Compound  Symmetry  System  Method  Remark  Result  experiment
In$_{3}$Al$_{4}$As$_{7}$  #160  -  hybrid DFT (HSE06)  -  theoretical minimum direct band gap 1.469 eV  -
Ta$_{2}$Ru$_{3}$Al  #123  -  MS2  -  DOS within ~0.2 eV of E$_{F}$ 0.713 states/eV per atom  -
ordered InAs$_{0.25}$Sb$_{0.75}$  #25  (001)-plane biaxial strain: +2%, cell clamped out of plane  DFT (r2SCAN)  without LO-TO splitting  maximum zone-center phonon frequency (no LO-TO splitting) 191 cm⁻¹  -
LaY$_{3}$O$_{8}$  #8  -  r2SCAN0  -  theoretical band gap 5.6 eV  -
high-pressure clinoenstatite (MgSiO$_{3}$)  -  -0.75% isotropic strain within the (001) plane  DFT-PBEsol  -  mean atomic volume 10 A^3/atom  unstrained MgSiO3 (Pbca): volume = 10.39 Å³/atom (diffraction)
Ti$_{2}$Nb$_{3}$Fe  #166  -  WC  -  DOS within ~0.4 eV of E$_{F}$ 0.933 states/eV per atom  -
MgTe  #216  -  LDA (VWN)  -  theoretical band gap 2.2 eV  band gap = 3.5 eV (quoted in the Experimental column of Table 1)
WRu$_{2}$  #194  -  DFT (LDA)  -  mean atomic volume 14 A^3/atom  -
γ-TiCu  P4/nmm  +1.5% biaxial strain in the (110) plane  DFT (r2SCAN)  -  strain component in the direction normal to (110) -1.124 %  -
Ga$_{3}$P$_{2}$As  #119  -  DFT-PBEsol  -  theoretical band gap 1.3 eV  -
Ba$_{2}$ZnAu  #156  -  DFT-PBEsol  without LO-TO splitting  maximum zone-center phonon frequency (no LO-TO splitting) 127 cm⁻¹  -
CH$_{2}$N$_{4}$  #1  -  HSE06+D3(BJ)  without LO-TO splitting  maximum zone-center phonon frequency (no LO-TO splitting) 3306 cm⁻¹  -